DFT results

We ran PBE on ScYO3 (space group P6_3/mmc, no. 194) (at a pressure of 3 GPa) (remark: doubtful) and found that its hole eff. mass (directional harmonic avg.) is 2.190 m0.
We ran SevenNet-l3i5 (machine-learned potential) on NaAu2 (space group Fd-3m) and found that its average volume per atom is 21.0 Å^3/atom. As measured, NaAu2 (Fd-3m) has a volume of 20.16 Å³/atom (diffraction).
We ran SevenNet-l3i5 (machine-learned potential) on La2ZnSiO6 (space group P4/mmm, no. 123) and found that its frequency of the lowest Γ-point optical mode (negative values denote imaginary frequencies) is -273.0 cm^-1.
When titania (TiO2) (space group P4_2/nmc, no. 137) (lattice fixed to that of HfO2) is calculated with HSEsol, the computed band gap is 3.12 eV. Experiment gives unstrained TiO2 (anatase, I41/amd) a band gap of 3.2 eV.
When tetra-auricupride (AuCu) (at a pressure of 3 GPa) is calculated with PBE, the product of resistivity and electron mean free path along the c direction is 9.062 10⁻¹⁶ Ω m².
When Na2MgZnAs2 (space group P-4m2, no. 115) is calculated with PBEsol, the average volume per atom is 21.1 Å^3/atom.
When Co3Pd (space group Imm2, no. 44) (non-spin-polarized) is calculated with PBE (remark: doubtful), the DOS within ~0.4 eV of E_F is 2.532 states/eV per atom.
We ran rev-vdW-DF2 on CuGaO2 (space group Cmc21) (+1.5% biaxial strain in the (001) plane, other dimensions held) and found that its DOS within ~0.2 eV of E_F is 0.418 states/eV per atom, its E_strained − E_unstrained is 3.718 meV/atom and its average in-plane normal stress (+ tensile, − compressive) is 3.344 GPa.
When MnCoPd3Ni3 (space group P-4m2) is calculated with SevenNet-l3i5 (machine-learned potential), the enthalpy of formation is -0.07 eV/atom.
We ran PBE+U on Gd3In2As4 (space group Pnnm, no. 58) and found that its unit cell dimension a is 5.934 Å, its b-axis length is 20.02 Å and its cell length c is 4.116 Å.
We ran GFN1-xTB (tight binding) on SnCSi6 (space group R3m) and found that its DOS within ~0.2 eV of E_F is 0.275 states/eV per atom.
When ScGa2AlN4 (space group P-42m) is calculated with PBE (remark: without LO-TO splitting), the maximum zone-center phonon frequency (no LO-TO splitting) is 680 cm^-1.
We ran PET-OMat-S (machine-learned potential) on MnCoPt6 (space group P4mm) (+0.5% uniaxial strain along [100]) and found that its average volume per atom is 14.9 Å^3/atom.
We ran rev-vdW-DF2 on GeBi4Te7 (space group P-3m1) (+1.5% biaxial strain in the (0001) plane) and found that its average volume per atom is 34.0 Å^3/atom.
We ran WC on FeCoSi4 (space group Fd-3m, no. 227) and found that its computed band gap is 0.00 eV.
We ran HSE06@PBE on senarmontite (diantimony trioxide) and found that its computed band gap is 4.05 eV. In the lab, it shows an optical gap of 4.0 eV (roughly, for indirect transitions, at an unstated temperature, by optical measurements).
We ran PBE on LuGaSb (space group Imma, no. 74) and found that its enthalpy of formation is -0.35 eV/atom.
When orthorhombic perovskite barium plumbate (-0.5% uniaxial strain parallel to [100]) is calculated with GLLB-SC (remark: doubtful: the differences between the cells may be largely numerical noise or rounding), the electron effective mass m* is 0.39 m0.
We ran rigid-ion Morse (force field) on K2NiF4-type barium orthostannate (biaxially strained by -1.5% in the (001) plane) and found that its E_strained − E_unstrained is 5.235 meV/atom and its average in-plane normal stress (+ tensile, − compressive) is -3.549 GPa.
When NaLi2H3 (space group P-3m1, no. 164) (-1% uniaxial strain parallel to [11-20]) is calculated with PBEsol, the static relative permittivity is 12.3.
We ran HSE06 on M'-yttrium tantalate (space group P2/c, no. 13) (Pc before optimization) and found that its computed band gap is 5.60 eV. Measurements on it find an optical gap of 5.1 eV (at an unstated temperature, from absorption and luminescence, on a powder).
We ran r²SCAN on γ′-Cu3Al (biaxially strained by -3% in the (001) plane) and found that its first-shell Al bond distance (max.) is 2.624 Å and its lattice strain perpendicular to the (001) planes is 2.849 %.
We ran PBEsol on ScGaY2N4 (space group P-42m) and found that its hole eff. mass (directional harmonic avg.) is 1.353 m0, its arithmetic mean of the Voigt and Reuss shear moduli is 32.33 GPa, its E_Hill is 89.65 GPa, its single-crystal elastic constant C11 is 174.2 GPa and its single-crystal elastic constant C12 is 114.9 GPa.
When stishovite (silicon dioxide) is calculated with HSE06, the computed minimum direct energy gap is 7.795 eV. In experiments on SiO2 (P42/mnm), the optical gap is 8.75 eV (single crystal, 290 K, optical absorption threshold).